Pd3Nb2Se8 [Pbam, orthorhombic], -1.2% biaxial strain parallel to (010)
functional: DFT-PBE
volume: 24 Å^3/atom

CuAlO2 [I-42d, tetragonal]
functional: rigid-ion Morse (force field)
volume: 9 Å^3/atom
experiment: CuAlO2 (R-3m): volume = 10.04 Å³/atom (diffraction)